compound  space group  case  theory  remark  formation energy [eV/atom]  experiment
YSc2Hf3C5N  P1  -  PET-OMAD-S (machine-learned potential)  -  -0.9  -
C2HgN2Se2  P21/c  -  r2SCAN+D3(BJ)  -  0.3  -
Ag2In3Bi  Fmm2  -  BEEF-vdW  -  0.0  -
MgHf4InC2  P-6m2  -  r2SCAN  -  -0.7  -
In3Ga2PSb4  Imm2  -  r2SCAN  -  -0.2  -
Al4As3Sb  P-4m2  -  PBEsol  -  -0.3  -
In4AlP3SbAs  Cc  ordered P1 structure with 100% unlike-atom pairs  PBEsol  -  -0.2  -
CdZn3Se3Te  Imm2  -  GAM  -  -0.5  -
NiAu5Ag2  I4/mmm  -  HSE06  doubtful: it includes the strain energy of another functional's geometry  0.0  -
MnCu14Ge  P4/mmm  -  HSE06  -  0.0  -
Pb2Zn2S3Te  R3m  -  PBEsol  -  -0.4  -
Mg2Cd5STe6  Cm  -  LDA  doubtful: it includes the strain energy of another functional's geometry  -0.5  -
Hf2Co2Au  P4/mbm  -  AM05  -  -0.5  -
L12 FePd3  -  -  TM  -  -0.1  formation enthalpy = -63.99 kJ/mol (high-temperature direct synthesis calorimetry)
BaZnAsF  P4/nmm  -  PBEsol  -  -1.9  -
Ti5ZnGa2  I4/mmm  -  r2SCAN  -  -0.3  -